Simulation summary

barium triselenide in Cmcm by GGA-PBEsol (remark: without LO-TO splitting) => ω_max(Γ) 270 cm⁻¹
6H-carborundum by r²SCAN (remark: without LO-TO splitting) => ω_max(Γ) 955 cm⁻¹ [measured: SiC (3C (zinc blende), F-43m): highest zone-centre phonon 797.5 cm⁻¹ (292 K, FTIR reflectance)]
Ga3BP4 in R3m, uniaxially strained by -1% along [0001] by GGA-PBEsol (remark: without LO-TO splitting) => ω_max(Γ) 728 cm⁻¹
AlZn3ScO6 in R3m by GGA-PBEsol (remark: without LO-TO splitting) => ω_max(Γ) 685 cm⁻¹
Cu3Au-type Pt3Hf by MACE-MPA-0 (machine-learned potential) (remark: without LO-TO splitting) => ω_max(Γ) 167 cm⁻¹
Mn2La2O3Se2 in I4/mmm by HSE (remark: without LO-TO splitting) => ω_max(Γ) 464 cm⁻¹
AlGaIn2As4 in P-4m2, at the lattice parameters of In2GaAlSb4 by GGA-PBEsol (remark: without LO-TO splitting) => ω_max(Γ) 279 cm⁻¹
GaInSb2 in P2/m by PET-MAD-S 1.6 (machine-learned potential) (remark: doubtful; without LO-TO splitting) => ω_max(Γ) 138 cm⁻¹
1T-hafnium disulphide in P-3m1, [1-100], [11-20] shear strain component = +1.5% by r2SCAN+D3(BJ) (remark: without LO-TO splitting) => ω_max(Γ) 336 cm⁻¹ [measured: unstrained HfS2 (1T, P-3m1): highest zone-centre phonon 340.2 cm⁻¹ (300 K, Raman scattering)]
Pb2Zn2Se3Te in Pm by PET-OMAD-S (machine-learned potential) (remark: without LO-TO splitting) => ω_max(Γ) 209 cm⁻¹
Pd3PtSr2 in R-3m by HSE (remark: without LO-TO splitting) => ω_max(Γ) 208 cm⁻¹
Al7AgCa2 in P4mm by PET-OMAD-S (machine-learned potential) (remark: without LO-TO splitting) => ω_max(Γ) 390 cm⁻¹
AlIn3S6 in R3 by DFT-LDA (remark: without LO-TO splitting) => ω_max(Γ) 363 cm⁻¹
Cu2PtNb in P4/mmm by BLYP (remark: without LO-TO splitting) => ω_max(Γ) 178 cm⁻¹
B7NP6 in R3, at the lattice parameters of B7NAs6 by GGA-PBEsol (remark: without LO-TO splitting) => ω_max(Γ) 745 cm⁻¹
Pt3Cd in Pm-3m, -0.8% biaxial strain in the (001) plane by DFT-LDA (remark: without LO-TO splitting) => ω_max(Γ) 206 cm⁻¹